Calculated properties

| Compound | Space group | Case | lab value | Theory | Remark | Result |
|---|---|---|---|---|---|---|
| Zr3Rh2Cu | P4/mmm | - | - | vdW-DF-cx | - | DOS within ~0.2 eV of EF 0.812 states/eV per atom |
| rhombohedral In3Ni8Ag | R3m, no. 160 | - | - | r2SCAN-L | - | DOS within ~0.4 eV of EF 1.086 states/eV per atom |
| orthorhombic PtHfO4 | Cmmm, no. 65 | started as P2/m | - | rev-vdW-DF2 | - | average volume per atom 12 Å³/atom |
| Ru2NiAl | Fm-3m | +1% biaxial strain in the (001) plane | - | optPBE-vdW | - | average volume per atom 13 Å³/atom |
| monoclinic GaAl3S4Te2 | Cm, no. 8 | - | - | GGA-PBEsol | - | formation energy from the elements -0.7 eV atom⁻¹ |
| rhombohedral BiCd2SbO6 | R-3, no. 148 | - | - | evGW@r2SCAN | - | theoretical lowest direct bandgap 3.475 eV; median optical excitation energy 8.251 eV |
| Mn3Sn2 | Pnma | -2.25% biaxial strain in the (001) plane | unstrained Mn3Sn2 (Pnma): ordered moment = 3 μB (powder, for Mn, neutron diffraction at low temperature) | mTASK | - | DOS within ~0.4 eV of EF 0.423 states/eV per atom; spin polarisation near the Fermi level -45.91 %; maximum site-projected spin moment 3.658 Bohr magnetons |
| tetragonal Au8NbTa | P4/m, no. 83 | - | - | r²SCAN | - | formation energy from the elements 0.0 eV atom⁻¹ |
| tetragonal Sn2Co4CuMn | P4/mmm, no. 123 | -0.75% biaxial strain in the (001) plane | - | r²SCAN | doubtful: it relaxed to a cell whose proportions differ from the given one's by over 8% | magnetization M 1.0 μB per atom |
| monoclinic HfV3SSe7 | Cm, no. 8 | - | - | r2SCAN+rVV10 | - | formation energy from the elements -1.0 eV atom⁻¹ |
| trigonal Bi2SrO6 | P-31m, no. 162 | - | - | evGW0@PBEsol | - | theoretical lowest direct bandgap 3.051 eV; median optical excitation energy 8.928 eV |
| tetragonal NiPdPt2Fe2 | P4mm, no. 99 | - | - | SCAN+rVV10 | - | DOS within ~0.2 eV of EF 0.820 states/eV per atom; spin polarisation near the Fermi level -64.74 %; maximum site-projected spin moment 3.208 Bohr magnetons |
| rhombohedral CdPb3S4 | R-3m, no. 166 | on the lattice of Pb3CdSe4 | - | GW (G0W0@r2SCAN) | - | theoretical electronic band gap 1.2 eV |
| tetragonal Ni2AuCuCo | P4mm, no. 99 | +0.8% biaxial strain in the (001) plane | - | r²SCAN | - | magnetization M 0.6 μB per atom |
| monoclinic AlGaN2 | Cm, no. 8 | - | - | PBE0@PBE | - | theoretical electronic band gap 4.9 eV |
| In2ZnSnSe4 | I-42m | - | - | GGA-PBEsol | - | formation energy from the elements -0.4 eV atom⁻¹ |